NdCuSb2 (P4/nmm): calculated and measured properties

Volume
- calculated, r²SCAN: 24.1 Å³/atom
- calculated, r2SCAN+rVV10: 23.8 Å³/atom
- expt.: 23.15 Å³/atom (diffraction)